NbHfSeSTe₂, nanosheet, in-plane uniaxial ε = +4.8%, ⊥ shortest lattice translation by PBEsol (remark: doubtful) => electronic DOS in a window of about ±0.2 eV centered on the Fermi energy 0.619 states/eV per atom
Ni2TiAl (Fm-3m) by PBEsol => ΔEf -0.6 eV/atom
CrMnAg₂F₇ (Imma) by PBE+U => maximum atom-resolved spin moment 4.670 Bohr magnetons
WZ indium phosphide by PET-OMAD-S (machine-learned potential) => average volume per atom 25 Å³ per atom [experiment: InP (F-43m): volume = 25.41 Å³/atom (diffraction)]
GaIn₃Se₄ (Pm), uniaxial strain ∥ [100]: -2.4% by PBE+D3(BJ) => maximum distance from Se to its first-shell neighbors 2.661 Å, average strain perpendicular to the loading direction 0.658 %
V₂TiZrO₈ (Imm2) by MACE-MPA-0 (machine-learned potential) (remark: without LO-TO splitting) => highest Γ-point phonon frequency 716 cm⁻¹
β-quartz GeO2 (P6222) by LDA => electron band mass 0.40 m_0
PdTaGe (P4/nmm) by PET-OMAD-S (machine-learned potential) (remark: without LO-TO splitting) => highest Γ-point phonon frequency 229 cm⁻¹